DFT results

1. (001) rock salt AgCl surface (space group Fm3̄m, no. 225), thickness t = 11.2 Å: HSE06@PBE VBM depth below vacuum 6.79 eV [lab value: AgCl (Fm-3m): ionisation energy 7.55 eV (UPS)]
2. MgTe (space group Fm-3m), (001) surface, 14.9 Å film: PBE+D3 (remark: doubtful: it includes the strain energy of another functional's geometry) γ_surf 0.45 J m⁻²
3. (010) ZrTi₅N₆ surface (space group C2/m, no. 12), thickness t = 13.7 Å: r²SCAN+rVV10 (remark: doubtful: it includes the strain energy of another functional's geometry) γ_surf 3.25 J m⁻²
4. Cs2SnCl6 (space group I4/mmm): r2SCAN volume 32.0 Å³ per atom [lab value: Cs2SnCl6 (Fm-3m): volume 30.77 Å³/atom (diffraction)]
5. Sn₅ZnO₆ (space group Pm, no. 6), 2D sheet, 1-layer-thick film: r2SCAN (remark: doubtful) CBM depth below vacuum 2.43 eV
6. Ni₃Al₄ (space group C2/m, no. 12): MACE-MPA-0 (machine-learned potential) lowest Γ-point phonon frequency excluding acoustic modes (imaginary reported as negative) 117.6 cm^-1
7. (001) MoGeSi surface (space group Cmcm, no. 63), thickness t = 7.0 Å: r2SCAN (remark: doubtful: it includes the strain energy of another functional's geometry) γ_surf 1.98 J m⁻²
8. 2H-WSSe (space group P6₃mc, no. 186), 2D sheet, 3 layers thick: PBE+D3(BJ) (remark: doubtful) CBM depth below vacuum 3.29 eV
9. CsK₃F₄ (space group Pm3̄m, no. 221): B3LYP computed band gap 7.18 eV
10. Mg2CdZnO4 (space group R-3m): PBE+D3(BJ) computed band gap 1.79 eV
11. SnSi₄ (space group C2, no. 5): PET-OMAD-S (machine-learned potential) volume 22.4 Å³ per atom
12. TiAsCl, neutral Cl vacancy in a sheet, 36-atom cell: LDA (remark: doubtful) electron work function 4.48 eV